Simulation summary

- CdZn2S3 in Imm2: HSE06@PBE computed Eg 2.56 eV
- ordered Hf0.5Zr0.25Ti0.25O2 in Pm: HSE06 hybrid DFT computed Eg 4.71 eV
- GeSiN2O in P21, ε_biax = +0.75% in the (100) plane: GW (G0W0@PBE) computed Eg 5.61 eV
- GeInSbSe4 in I-4m2, fixed GeBiSbSe4 cell: DFT-LDA computed Eg 0.00 eV
- 2H-SiC, (0001)-plane biaxial strain: +1%, cell clamped out of plane: GW (G0W0@LDA) computed Eg 3.30 eV; vs observed: unstrained SiC (2H, P63mc): band gap = 3.2 eV
- K2Be2AsP in P-6m2: HSE06@PBE computed Eg 1.61 eV
- B2 RuAl in Pm-3m, external pressure of 2 GPa: SCAN computed Eg 0.00 eV; vs observed: RuAl (Pm-3m) at ambient pressure: band gap = 0 eV (metallic, no gap)
- YTaBr7Cl in P1: DFT-LDA (remark: doubtful: the cell may not be fully relaxed) computed Eg 1.36 eV
- HfMn2 in P63/mmc: revPBE computed Eg 0.00 eV
- ordered WSe0.5Te1.5, 2D slab: HSE06@PBE computed Eg 1.58 eV
- SrGa2HfO6 in Imm2: HSE06@PBE computed Eg 4.72 eV
- Bi2O3 in P-3m1, at 4.5 GPa: DFT (PBEsol) computed Eg 1.00 eV; vs observed: Bi2O3 (cubic) at ambient pressure: band gap = 2.9 eV (300 K, approximate)
- LaCuOSe in P4/nmm, ε_biax = -1.5% in the (110) plane: PBEsol0 computed Eg 3.30 eV; vs observed: unstrained LaCuOSe (ZrCuSiAs type, P4/nmm): band gap = 2.8 eV
- HfSiO4 in Cmmm: DFT (PBEsol) computed Eg 1.80 eV; vs observed: HfSiO4 (amorphous): band gap = 6.0 eV
- CdI2-type MgCl2, (0001)-plane biaxial strain: +1.5%, cell clamped out of plane: PBEsol+D3(BJ) computed Eg 5.39 eV; vs observed: unstrained MgCl2 (R-3m): band gap = 9.2 eV
- FeAl2 in I4/mmm, fixed RuAl2 cell: DFT (PBEsol) computed Eg 0.00 eV
- Sr2FeMoO6 in Fm-3m, at 4.5 GPa: DFT (PBE) computed Eg 0.00 eV; vs observed: Sr2FeMoO6 (double perovskite, P4/mmm) at ambient pressure: band gap = 0 eV (metallic, no gap)
- ordered W0.5Mo0.5S1.5Se0.5 in Pm: LAK computed Eg 0.95 eV
- CuVOSe in Pmm2: DFT (PBEsol) computed Eg 0.00 eV
- LaMnGa2 in P4/mmm, ε_biax = +2.4% in the (001) plane: DFT-LDA computed Eg 0.00 eV
- ordered In0.25Al0.75Sb in Amm2, uniaxial [001] strain of +2%, laterally clamped: HSE06@PBE computed Eg 1.17 eV
- ordered W0.5Mo0.5O2 in P-6m2: r2SCAN+rVV10 computed Eg 0.51 eV
- ordered ZnSn0.5Ge0.5O3 in R3: GW (G0W0@PBE) computed Eg 2.58 eV
- Li2GeS3 in Cc, [001]–[010] shear strain: +2.25%: HSE06@PBE computed Eg 3.41 eV
- ordered Sc0.75In0.25N in C2/m, ε_biax = +1% in the (001) plane: DFT-LDA computed Eg 0.89 eV
- ordered Mg0.75Cd0.25Te in P-43m, [001]–[110] shear strain: +3.38%: DFT (PBEsol) computed Eg 1.52 eV; vs observed: Mg0.75Cd0.25Te (alloy, F-43m): band gap = 2.8 eV (film)
- antifluorite Mg2Ge: r2SCAN meta-GGA computed Eg 0.44 eV; vs observed: band gap = 0.57 eV
- Hf2Zr2C3N in R3m, ε_[0001] = +2%, uniaxial: DFT (PBEsol) computed Eg 0.00 eV
- PbCd2Se3 in P-3m1: HSE06 hybrid DFT computed Eg 0.73 eV
- ordered Sn1.5Ge0.5SiN4 in Pm, ε_biax = -3.6% in the (001) plane: HSE06@PBE computed Eg 2.26 eV
- ordered PbZr0.5Ti0.5O3 in Pmm2, ε_biax = -0.5% in the (001) plane: r2SCAN meta-GGA computed Eg 2.71 eV
- SnGeSb2Te5 in Cm, +1% uniaxial strain along [001]: HSE03 computed Eg 0.00 eV